Calculated properties

rhombohedral NiCoO₂ (space group No. 166) by LDA -> volume 9.0 Å³ per atom
cubic Sr₆SnO₈ (space group No. 225) by PET-OMAD-S (machine-learned potential) -> volume 17.0 Å³ per atom
monoclinic InSn (space group No. 12) by WC -> volume 26.5 Å³ per atom
BaMg2O3 (space group Immm) by rigid-ion Morse (force field) -> volume 13.3 Å³ per atom
orthorhombic CdMgSSe (space group No. 25) by PBEsol -> volume 25.3 Å³ per atom
cubic Li₆PO₅I (space group No. 216) by WC -> volume 11.5 Å³ per atom
cubic ZrPtGe (space group No. 216), pressurized to 1.5 GPa by HSE06 -> volume 19.2 Å³ per atom [experimental value: ZrPtGe (Pnma) at ambient pressure: volume = 16.91 Å³/atom (295 K, diffraction)]
monoclinic MgZr₂ (space group No. 12) by r2SCAN -> volume 23.5 Å³ per atom
monoclinic InGaBAlP₄ (space group No. 6) by PET-OMat-S (machine-learned potential) -> volume 19.6 Å³ per atom
hexagonal LaScO₃ (space group No. 187) by MACE-MPA-0+D3(BJ) (machine-learned potential) -> volume 18.6 Å³ per atom [experimental value: LaScO3 (Pnma): volume = 13.31 Å³/atom (diffraction)]
hexagonal Sc₂GeTe (space group No. 194) by vdW-DF3-opt2 -> volume 22.8 Å³ per atom
tetragonal MnPtCu₂ (space group No. 139), uniaxially strained by +3% along [110] by r2SCAN -> volume 13.4 Å³ per atom
cubic CdZnSc₄O₈ (space group No. 216) by LDA -> volume 12.0 Å³ per atom
orthorhombic ordered Si₀.₅Ge₀.₂₅Sn₀.₂₅ (space group No. 42), uniaxially strained by +1% along [001] by optB88-vdW -> volume 26.4 Å³ per atom
trigonal SnGe₄Pb₇ (space group No. 156) by vdW-DF3-opt1 -> volume 27.9 Å³ per atom
tetragonal AgCu (space group No. 123) by HISS+SOC -> volume 14.9 Å³ per atom
CuInNO (space group Pmc21) by HSE06 -> volume 13.6 Å³ per atom
rhombohedral Nb₂WMo₄ (space group No. 160) by PBEsol -> volume 15.9 Å³ per atom
triclinic Fr₂Ag₃Au₃S₄ (space group No. 2) by BEEF-vdW -> volume 34.6 Å³ per atom
rhombohedral VPbO₂ (space group No. 166) by HSE06 -> volume 14.4 Å³ per atom
trigonal In₂Al₂PSb₃ (space group No. 156) by PET-OMAD-S (machine-learned potential) -> volume 29.3 Å³ per atom
rutile SnO₂ by SevenNet-l3i5 (machine-learned potential) -> volume 12.6 Å³ per atom [experimental value: volume = 11.91 Å³/atom (diffraction)]
half-Heusler NbIrGe (space group F-43m) by HSE06 -> volume 17.7 Å³ per atom [experimental value: NbIrGe (Pnma): volume = 15.52 Å³/atom (diffraction)]
monoclinic ordered Al₁.₅Ga₀.₅O₃ (space group No. 7), uniaxially strained by -1% along [010] by PBEsol -> volume 8.6 Å³ per atom